First-principles data

formula; symmetry; case; theory; remark; result; experimental value
Ta2MoSi; Ama2; -; PET-MAD-S 1.6 (machine-learned potential); without LO-TO splitting; highest phonon wavenumber at q = 0 (without LO–TO splitting) 304 cm⁻¹; -
Y3AsBi2; P-3m1; -; LDA; -; formation energy from the elements -1.24 eV per atom; -
Y2Lu2O; P4/mmm; -; PBEsol; -; "phonon resistivity ρph perpendicular to c at T = 300 K 51.69 micro-ohm cm; e-ph resistivity at 300 K (I ∥ c) 55.88 micro-ohm cm; λe-ph 0.575; electron mean free path (EMFP) at 300 K 2.677 nm"; -
AgCuAl2; I4/mmm; on the lattice of AgCuZn2; r2SCAN; -; calculated VBM–CBM gap 0.00 eV; -
Na2Bi2O2SSe; P4mm; +1.5% uniaxial strain along [001]; r2SCAN; without LO-TO splitting; highest phonon wavenumber at q = 0 (without LO–TO splitting) 450 cm⁻¹; -
HfTiMoAu; P4mm; -; LDA; -; average volume per atom 16.7 Å3/atom; -
MgZr3; Pmm2; -; HSE06; -; mean Fermi velocity ⟨vF⟩ 2.034 10⁵ m/s; -
Hf2PtH2; I4/mmm; -; r2SCAN; -; calculated VBM–CBM gap 0.00 eV; -
Nb3Rh; Pm-3n; -; LDA; -; average volume per atom 16.3 Å3/atom; volume = 16.73 Å³/atom (diffraction)
Mn3Al; Fm-3m; -; OFR2; not the ground state; calculated VBM–CBM gap 0.00 eV; -
ordered Al0.25In0.75P0.5As0.25Sb0.25; P1; +2% uniaxial strain along [010], other dimensions held; MACE-MPA-0+D3(BJ) (machine-learned potential); -; lowest Γ-point phonon frequency excluding acoustic modes (imaginary reported as negative) 60.89 cm⁻¹; -
BaFeSO6; P312; -; r2SCAN; -; net spin moment 0.22 μ_B/atom; -
Ni4Au; R-3m; -; CHGNet 0.3.0 (machine-learned potential); -; average volume per atom 12.6 Å3/atom; -
ordered Ga0.25In0.75As; P2/m; -; optB88-vdW; -; density of states within about 0.2 eV of the Fermi energy 0.418 states/eV per atom; -
H2InF5; P1; -; LDA; doubtful; harmonic mean of the directional hole effective masses 5.487 mₑ; -
ordered Sn0.6Ge0.4S2; P-3m1; -0.8% biaxial strain in the (0001) plane; r2SCAN+rVV10; without LO-TO splitting; highest phonon wavenumber at q = 0 (without LO–TO splitting) 387 cm⁻¹; -
PdInO2; P63/mmc; -; optPBE-vdW; -; average volume per atom 14.6 Å3/atom; -
Zn3Se2Te; P3m1; -; r2SCAN+D3(BJ); doubtful: it includes the strain energy of another functional's geometry; formation energy from the elements -0.71 eV per atom; -
ordered Mg1.5Hg0.5MnS3; P3m1; -; HSE06; not the ground state; formation energy from the elements -1.22 eV per atom; -
AgBO2; Cc; -; MACE-MPA-0 (machine-learned potential); "doubtful: it relaxed to a cell whose proportions differ from the given one's by over 8%; without LO-TO splitting"; highest phonon wavenumber at q = 0 (without LO–TO splitting) 1338 cm⁻¹; -
ordered Ga0.6Al0.4P0.4Sb0.6; R3m; -0.5% biaxial strain in the (0001) plane; HSE06; -; "calculated Eg (direct) 0.907 eV; strain-induced change in total energy 0.598 meV per atom; ⟨σ∥⟩ (tension positive) -0.763 GPa"; -
TaRh5; P-62m; -; r2SCAN; -; room-temperature resistivity 31.9 micro-ohm cm; -
AlB2-type HfB2; P6/mmm; -; rMS-RPBEl; -; average volume per atom 9.9 Å3/atom; volume = 9.90 Å³/atom (diffraction)
LaCO; C2/m; -; LDA; -; average volume per atom 16.5 Å3/atom; -
Y2ZnSi2; Immm; -; HSE06; -; average volume per atom 20.3 Å3/atom; -
TaPt; Pmma; -; LDA; -; average volume per atom 15.6 Å3/atom; -
CaZnOSe; P63mc; -; TM; -; average volume per atom 18.6 Å3/atom; -
LiNaAg2Se2; P-3m1; -; M05-2X; -; calculated VBM–CBM gap 3.64 eV; -
Mg2SnSiN4; I-42m; at 15 GPa; PBEsol+D3(BJ); -; calculated VBM–CBM gap 1.86 eV; -
Sr2CrO2Cl2; I4/mmm; on the lattice of Sr2CoO2Cl2; optB86b-vdW; -; net spin moment 0.57 μ_B/atom; -
Ag5Sn; R32; +2.4% biaxial strain in the (10-10) plane; PBEsol; -; average volume per atom 18.0 Å3/atom; -
VIr2Zn; P4/mmm; +2% biaxial strain in the (001) plane, other dimensions held; HSE06; -; "density of states within about 0.2 eV of the Fermi energy 0.424 states/eV per atom; mean Fermi velocity ⟨vF⟩ 6.254 10⁵ m/s; strain-induced change in total energy 18.22 meV per atom; ⟨σ∥⟩ (tension positive) 10.24 GPa"; -